DFT results

La2ErAg (I4/mmm, No. 139); DFT-PBEsol; net spin moment 0.59 μB per atom
C10H2CuF12O4 (P-1), at 4 GPa; MACE-MPA-0+D3(BJ) (machine-learned potential); lowest Γ-point phonon frequency excluding acoustic modes (imaginary reported as negative) 44.16 1/cm
Ca2LuCo7P3 (I-4m2); DFT (r2SCAN) (remark: doubtful: the cell isn't fully relaxed); cell volume per atom 14.6 Å^3/atom
Li$_{3}$MgPt$_{4}$Zn$_{4}$ (Cm); r²SCAN+SOC; cell volume per atom 13.9 Å^3/atom
bismuth fluoride (P6$_{3}$/mmc), at p = 5 GPa; DFT (r2SCAN); calculated E$_{gap}$ 6.02 eV
Bi$_{4}$As$_{3}$Se (Pm); DFT (r2SCAN); bulk modulus B 38 GPa
ferrous selenide (P6$_{3}$/mmc); MACE-MPA-0 (machine-learned potential); cell volume per atom 16.0 Å^3/atom; vs experiment: volume = 17.06 Å³/atom (diffraction)
CdTe (R-3m); PET-OMAD-S+D3(BJ) (machine-learned potential); G$_{H}$ 19.97 GPa; E$_{Hill}$ 51.58 GPa; elastic modulus C$_{11}$ 82.05 GPa; elastic modulus C$_{12}$ 44.30 GPa; elastic modulus C$_{13}$ 21.54 GPa; elastic modulus C$_{33}$ 51.93 GPa; vs experiment: CdTe (F-43m): shear modulus = 14 GPa (polycrystal, 298 K), Young's modulus = 36.5 GPa (polycrystal, 298 K, hot-pressed Irtran)
Fe$_{5}$Al$_{4}$Si (P4/mmm); PET-OMat-S (machine-learned potential); G$_{H}$ 94.41 GPa; E$_{Hill}$ 240.3 GPa; elastic modulus C$_{11}$ 252.9 GPa; elastic modulus C$_{12}$ 144.7 GPa; elastic modulus C$_{13}$ 134.7 GPa; elastic modulus C$_{33}$ 251.6 GPa
CeIrAl$_{4}$Ga$_{2}$ (P4/mmm), under +2.25% shear between [110] and [001]; DFT (r2SCAN); near-Fermi-level density of states (DOS, window half-width ≈ 0.2 eV) 0.709 states/eV per atom; strain energy E$_{s}$ 2.015 meV/atom; shearing stress (τ) 1.569 GPa
SrI2 (P63/mmc); AM05; cell volume per atom 36.3 Å^3/atom; vs experiment: SrI2 (Pbca): volume = 41.45 Å³/atom (diffraction)
Au$_{5}$In (P2/m); SevenNet-l3i5 (machine-learned potential); bulk modulus B 109 GPa
MnAu8Cu2 (C2/m); hybrid DFT (HSE06); net spin moment 0.40 μB per atom
MgHg$_{2}$Zn$_{3}$Te$_{6}$ (Pmm2); DFT-PBEsol; calculated E$_{g}$^dir 0.491 eV
Ga2SeS (P21/m); HSE06+D3; cell volume per atom 23.9 Å^3/atom
W$_{3}$MoO$_{12}$ (I4mm), at p = 9 GPa; hybrid DFT (HSE06) (remark: doubtful); reciprocal of the direction-averaged inverse hole effective mass 1.486 m0